Computed values

According to r²SCAN, Cd2ZnGe2O7 [P-42_1m, tetragonal] has a hole effective mass (harmonic mean over directions) of 2.990 m0.
At the r²SCAN level, famatinite Cu3SbS4 (-0.8% [110] uniaxial strain) shows a volume per atom of 19.3 Å³ per atom. In experiments on unstrained Cu3SbS4 (I-42m), the volume is 19.49 Å³/atom (diffraction).
At the HSE06 level, La2BiTe [Cmme] (+1.5% biaxial strain in the (001) plane, other dimensions held) shows a computed electronic band gap of 0.00 eV.
According to HSE06, AsNO [Cc, monoclinic] has a theoretical density of 3.816 g/cm³, a mean NN distance of 1.732 Å, a cell length a of 7.057 Å, a cell parameter along the b axis of 7.091 Å, a c lattice constant of 4.935 Å and a β angle of the conventional unit cell of 132.3 deg.
At the r²SCAN+D3(BJ) level, CaClI [C2/m] shows a volume per atom of 34.4 Å³ per atom.
At the HSE06+D3 level, C18H12N4 [P-1, triclinic] (ε_biax = +3% in the (001) plane, all other strains zero) (remark: doubtful) shows a hole effective mass (harmonic mean over directions) of 1.237 m0.
At the rev-vdW-DF2 level, CdSb2S4 [R-3m] shows an average electron effective mass of 0.21 m0.
At the DSH level, CBr2Se4 [Pna2_1, orthorhombic] (+1.5% [010] uniaxial strain, lateral dimensions fixed) shows a computed minimum direct band gap of 3.172 eV.